First-principles data

When substitutional bromine on the tellurium site (Br(Te)) in BiInTe (Pnma) (1 in 8) is calculated with HSE06, the computed maximum gap around the Fermi energy is 0.610 eV and the computed energy gap between occupied and unoccupied states is 0.000 eV.
We ran HSE06 on WN2 (Fd-3m) and found that its computed maximum gap around the Fermi energy is 1.313 eV and its computed energy gap between occupied and unoccupied states is 1.313 eV.
Experimentally, undoped AgAlO2 (orthorhombic β, Pna21) has a band gap of 2.95 eV. We ran HSE06 on Co substituting for Al in AgAlO2 (Pna21) (1 in 8) and found that its computed maximum gap around the Fermi energy is 2.219 eV, its computed energy gap between occupied and unoccupied states is 2.219 eV, its net spin magnetic moment per cell is 4 Bohr magnetons and its max. atomic spin moment ms is 3.041 Bohr magnetons.
We ran HSE12 on substitutional bromine on the iodine site (Br(I)) in a sheet of I2S2Zr (1 in 12) and found that its computed maximum gap around the Fermi energy is 2.748 eV and its computed energy gap between occupied and unoccupied states is 2.748 eV.
We ran GAM on AlGa2InP4 (P3m1) and found that its computed maximum gap around the Fermi energy is 1.523 eV and its computed energy gap between occupied and unoccupied states is 1.523 eV.
Experimentally, Cu2ZnGeS4 (I-4) has a band gap of 2.25 eV (single crystal, spectroscopic ellipsometry at room temperature). When kesterite Cu2ZnGeS4 (I-4) is calculated with B1WC, the computed maximum gap around the Fermi energy is 1.824 eV and the computed energy gap between occupied and unoccupied states is 1.824 eV.
We ran PBEsol on substitutional cadmium on the zinc site (Cd(Zn)) in AsPSnZn (I212121) (1 in 8) and found that its computed maximum gap around the Fermi energy is 0.253 eV and its computed energy gap between occupied and unoccupied states is 0.253 eV.
When the neutral sulfur vacancy (V(S)) (next to 2 Ca and 4 Pb) in CaPb4S5 (I4/m) (40-atom cell) is calculated with r2SCAN, the computed maximum gap around the Fermi energy is 0.696 eV and the computed energy gap between occupied and unoccupied states is 0.696 eV.
We ran LDA on neutral antisite tellurium on the bismuth sublattice (Te(Bi)) (8-fold site) in BiO4Te (Cc) (24-atom cell) and found that its computed maximum gap around the Fermi energy is 1.296 eV and its computed energy gap between occupied and unoccupied states is 0.000 eV.
In the lab, undoped CaTiO3 (Pnma) shows a band gap of 3.4 eV. We ran RS-DDH on substitutional vanadium on the titanium site in orthorhombic perovskite calcium titanate (1 in 8) (remark: doubtful) and found that its computed maximum gap around the Fermi energy is 2.546 eV.
We ran DD-r2SCANH on a neutral Sn vacancy in Ba3MnSn2O9 (P-3m1) (30-atom cell) (remark: doubtful: the run may have ended in a false, metastable or unconverged electronic or spin state) and found that its computed maximum gap around the Fermi energy is 0.594 eV, its computed energy gap between occupied and unoccupied states is 0.000 eV, its net spin magnetic moment per cell is 4 Bohr magnetons and its max. atomic spin moment ms is 2.915 Bohr magnetons.
We ran mTASK on neutral antisite germanium on the silicon sublattice (Ge(Si)) in Ge3HfN8Si2 (C2/m) (28-atom cell) and found that its computed maximum gap around the Fermi energy is 2.133 eV and its computed energy gap between occupied and unoccupied states is 2.133 eV.